{"compound": "IrGe", "space_group": "P213", "measured": "IrGe (Pnma): formation enthalpy = -66.21 kJ/mol (direct synthesis calorimetry)", "method": "DFT-r2SCAN", "formation energy from the elements [eV atom⁻¹]": -0.13}
{"compound": "orthorhombic NiAg5", "space_group": "Cmmm, orthorhombic", "method": "DFT-PBEsol", "formation energy from the elements [eV atom⁻¹]": 0.12}
{"compound": "orthorhombic Al3B2P5", "space_group": "Imm2, orthorhombic", "method": "DFT-PBEsol", "formation energy from the elements [eV atom⁻¹]": -0.34}
{"compound": "Sr2ZnNBi", "space_group": "P21/m", "method": "PET-OMAD-S+D3(BJ) (machine-learned potential)", "formation energy from the elements [eV atom⁻¹]": -0.78}